Calculated properties

MoWS2Te2 (P3m1) (biaxially strained by +1.5% in the (0001) plane, cell otherwise fixed) was studied in SevenNet-0+D3(BJ) (machine-learned potential), where its elastic strain energy equals 5.271 meV/atom and its ⟨σ_∥⟩ (tension positive) equals 2.647 GPa.
Within PBE, GaIn2LuO6 (R3) is found to have a second-order elastic constant C44 of 61.38 GPa, a ν (Hill average) of 0.322, a v_L (polycrystal) of 5.710 km/s, a transverse sound velocity v_t of the polycrystalline aggregate of 2.927 km/s and an elastic Debye temperature θ_D of 419.7 K.
Within PBE, Al4Cu2NiPt (Pmmm) (remark: doubtful: it includes the strain energy of another functional's geometry) is found to have a formation energy from the elements of -0.49 eV atom⁻¹.
Within PBE0@PBE, a sheet of SnSb2Te4 (+6% uniaxial strain in its plane, at right angles to a shortest lattice vector) is found to have a VBM depth below vacuum of 5.28 eV.
zinc tin nitride (P3m1) was studied in PET-OMat-S (machine-learned potential) (remark: without LO-TO splitting), where its top zone-centre optical mode equals 593 cm-1.
AgPt7 (Fm-3m) was studied in PET-OMat-S (machine-learned potential), where its frequency of the lowest Γ-point optical mode (negative values denote imaginary frequencies) equals 80.13 cm-1.
Co4WTi (F-43m) (-3% [110] uniaxial strain) was studied in EAM (force field), where its atomic volume equals 12.8 Å3/atom.
Within r2SCAN, CrO2 (Pnma) (spins ferromagnetic) is found to have an average DOS within approximately ±0.4 eV of the Fermi level of 0.314 states/eV per atom, a DOS spin polarization near E_F of 100 % and a highest spin moment of any atom of 2.222 Bohr magnetons.
Within CHGNet 0.3.0+D3(BJ) (machine-learned potential), AlScN2 (R-3m) ((0001) biaxial strain, ε = +1%) is found to have an elastic strain energy of 1.901 meV/atom and a ⟨σ_∥⟩ (tension positive) of 3.374 GPa.
Within PET-OMat-S+D3(BJ) (machine-learned potential), SnVS4 (P3m1) ((0001) biaxial strain, ε = -1%) is found to have an atomic volume of 19.7 Å3/atom.
Within PW91, a two-dimensional structure of germanium monophosphide (in-plane ε_xx = ε_yy = -2.4%) is found to have a calculated band-gap energy of 1.70 eV.
GeSi7C8 (P3m1) (+2% [0001] uniaxial strain) was studied in PBEsol, where its average electron effective mass equals 0.36 m_e.
Within PBEsol, AlGa2InO6 (R3) (+0.5% [1-100] uniaxial strain) (remark: doubtful) is found to have a reciprocal of the direction-averaged inverse hole effective mass of 1.623 m_e.
Within r2SCAN, spinel manganese(IV) oxide is found to have a net spin moment of 1.00 μB/atom.
baddeleyite (zirconium oxide) ((001) biaxial strain, ε = +1%) was studied in rigid-ion Morse (force field), where its atomic volume equals 11.9 Å3/atom. Experimentally, unstrained ZrO2 (P21/c) has a volume of 11.88 Å³/atom (diffraction).
Within PBE, a two-dimensional structure of CdBrI (in-plane ε_xx = ε_yy = -0.8%) is found to have a calculated minimum direct energy gap of 2.552 eV.
GaBNP (P-6m2) (+1% biaxial strain in the (0001) plane) was studied in LDA, where its average electron effective mass equals 0.21 m_e.
V4CN3 (P3m1) was studied in LDA, where its average DOS within approximately ±0.2 eV of the Fermi level equals 0.763 states/eV per atom.
ScSi2NbO8 (I-4m2) was studied in LAK, where its reciprocal of the direction-averaged inverse hole effective mass equals 2.480 m_e.
Ir3RuO8 (R-3) ((11-20) biaxial strain, ε = +3%) was studied in LDA, where its calculated band-gap energy equals 0.00 eV.
Within PET-MAD-S 1.6+D3(BJ) (machine-learned potential), WZ indium monophosphide is found to have a Voigt–Reuss–Hill shear modulus of 29.55 GPa, a Hill-averaged Young's modulus of 77.31 GPa, a second-order elastic constant C11 of 109.8 GPa, a second-order elastic constant C12 of 52.17 GPa, a second-order elastic constant C13 of 37.36 GPa and a second-order elastic constant C33 of 131.5 GPa. Experimentally, InP (F-43m) has a shear modulus of 34.3 GPa (isotropic average of measured elastic constants) and a Young's modulus of 89 GPa.
Within PBEsol, Cr2NiS4 (Fd-3m) (remark: doubtful) is found to have an average DOS within approximately ±0.4 eV of the Fermi level of 0.511 states/eV per atom, a DOS spin polarization near E_F of 60.29 % and a highest spin moment of any atom of 2.466 Bohr magnetons. Experiment gives Cr2NiS4 (monoclinic, C2/m) an ordered moment of 2 μB (for Cr, neutron diffraction).
Within PBE, cubic PbHfO3 (Pm-3m) is found to have a v_L (polycrystal) of 5.270 km/s, a transverse sound velocity v_t of the polycrystalline aggregate of 2.927 km/s and an elastic Debye temperature θ_D of 399.5 K.
Cd4SeTe3 (I-42m) was studied in r2SCAN, where its reciprocal of the direction-averaged inverse hole effective mass equals 0.210 m_e.